- VNiCu (Imm2), -3% uniaxial strain along [001]: DFT-PBEsol cell length a 2.492 Å, length of lattice vector b 3.702 Å, lattice parameter c 7.293 Å, calculated density 8.548 g/cm^3, nearest-neighbor distance averaged over all atoms 2.417 Å, smallest first-neighbour distance of nickel 2.418 Å
- ordered Zr0.5Hf0.5O2 (P2/c), at the lattice parameters of ZrTiO4: DFT-PBE (remark: without LO-TO splitting) highest-frequency Γ mode without LO–TO splitting 880 1/cm
- Cu2O (Pn-3m): revPBE theoretical direct band gap 0.472 eV; vs measured: band gap = 2.17 eV (cuprite)
- FePSe3 (R-3), at 6 GPa: DFT (LDA) (remark: doubtful) electronic DOS in a window of about ±0.2 eV centered on the Fermi energy 0.488 states/eV per atom
- MgO (F-43m): DFT-PBEsol shear modulus (VRH average) 46.23 GPa, Young's modulus E in the Hill approximation 123.1 GPa, C11 147.8 GPa, C12 108.8 GPa, C44 81.34 GPa; vs measured: MgO (Fm-3m): shear modulus = 132 GPa (ceramic, 298 K, extrapolated to zero porosity); MgO (phase not stated): Young's modulus = 316 GPa (ceramic, 298 K, dense, single-phase)
- LaB6 (Pm-3m), on the lattice of CaB6: DFT-PBEsol VRH Poisson's ratio 0.203, polycrystalline longitudinal sound velocity 8.685 km s⁻¹, isotropic aggregate VS 5.301 km s⁻¹, Debye temperature (elastic) 807.5 K; vs measured: unstrained LaB6 (Pm-3m): Poisson's ratio = 0.2, Debye temperature = 404 K (298 K, from elastic constants, derived from measured elastic constants)
- InGa2P3 (P3m1), -1% uniaxial strain along [0001]: HSE06@PBE theoretical VBM–CBM gap 1.84 eV
- rocksalt HfN: DFT-r2SCAN C44 131.3 GPa, VRH Poisson's ratio 0.254, polycrystalline longitudinal sound velocity 6.117 km s⁻¹, isotropic aggregate VS 3.512 km s⁻¹, Debye temperature (elastic) 514.8 K; vs measured: C44 = 150 GPa (rock salt), Poisson's ratio = 0.25 (cubic), Debye temperature = 291 K (NaCl type, 298 K, diffraction, X-ray Debye-Waller factors)
- VCr2N3 (R32): SevenNet-l3i5 (machine-learned potential) cell volume per atom 8.3 Å^3/atom
- TaWAl (P-6m2): MACE-MPA-0 (machine-learned potential) cell volume per atom 16.2 Å^3/atom
- Ta2WPtSi4 (Pm): DFT-PBE electronic DOS in a window of about ±0.2 eV centered on the Fermi energy 0.586 states/eV per atom
- PdNi3Si4 (Pm), uniaxial strain ∥ [001]: +2.4%: DFT-PBEsol theoretical VBM–CBM gap 0.00 eV
- AlBN2 (P-4m2), +2% biaxial strain in the (110) plane: DFT-PBEsol cell volume per atom 8.2 Å^3/atom
- PdSe (P42/m), under biaxial strain of -3% in the (001) plane: PET-OMAD-S (machine-learned potential) cell volume per atom 18.9 Å^3/atom; vs measured: unstrained PdSe (P42/mbc): volume = 19.50 Å³/atom (153 K, diffraction)
- BaSb2O6 (P-31m): WC theoretical VBM–CBM gap 3.04 eV
- PbTiO3 (Amm2): DFT (LDA) theoretical direct band gap 2.582 eV
- Ni2InSb (Pmn21), uniaxial strain ∥ [010]: +0.75%: WC theoretical VBM–CBM gap 0.00 eV
- Cs2LiSbI6 (Fm-3m): DFT-r2SCAN electron band mass 0.36 m0
- Hf3ZrSe8 (I-42m): DFT-PBEsol formation energy -1.06 eV atom⁻¹
- Mn3CuAu2Sn2 (Amm2): DFT-PBE net spin moment 1.28 μB per atom
- Mn2SbPSe6 (R3): rVV10 net spin moment 0.80 μB per atom
- TiSiO4 (I41md), under biaxial strain of +0.75% in the (100) plane: DFT-PBE electron band mass 2.05 m0
- hexagonal ZnTe (P63mc): PW91 lowest zone-center optical phonon frequency (negative if imaginary) 44.79 1/cm
- TiB12C2 (R-3m): DFT (LDA) (remark: doubtful: it includes the strain energy of another functional's geometry) formation energy -0.05 eV atom⁻¹
- AlB2N2P (P3m1): DFT-PBEsol cell volume per atom 9.4 Å^3/atom
- AlCuO2 (P63/mmc), at the lattice parameters of ScCuO2: DFT-PBEsol (remark: without LO-TO splitting) highest-frequency Γ mode without LO–TO splitting 669 1/cm; vs measured: unstrained AlCuO2 (rhombohedral delafossite, R-3m): highest zone-centre phonon = 767.2 cm⁻¹ (Raman spectroscopy)
- In5GaSb3As3 (Cm): WC (remark: doubtful: it includes the strain energy of another functional's geometry) formation energy -0.12 eV atom⁻¹
- VSi5C6 (P3m1), AFM, alternating (0001) planes: DFT-PBEsol net spin moment 0.00 μB per atom
- GaAlPAs (R3m): DFT-PBEsol formation energy -0.41 eV atom⁻¹
- CdSn5S6 (Pm), under biaxial strain of +0.75% in the (010) plane: r²SCAN+rVV10 cell length a 5.998 Å, length of lattice vector b 3.984 Å, lattice parameter c 12.17 Å, calculated density 5.196 g/cm^3, nearest-neighbor distance averaged over all atoms 2.619 Å, smallest first-neighbour distance of sulfur 2.561 Å
- BaTiO3 (I4/m), under biaxial strain of -1% in the (001) plane: PET-OMat-S (machine-learned potential) E_strained − E_unstrained 1.035 meV/atom, average in-plane normal stress (+ tensile, − compressive) -1.026 GPa
- Sc2In3AlN6 (Pm), -1% uniaxial strain along [100]: DFT-r2SCAN E_strained − E_unstrained 1.223 meV/atom, σ (uniaxial, tension positive) -3.221 GPa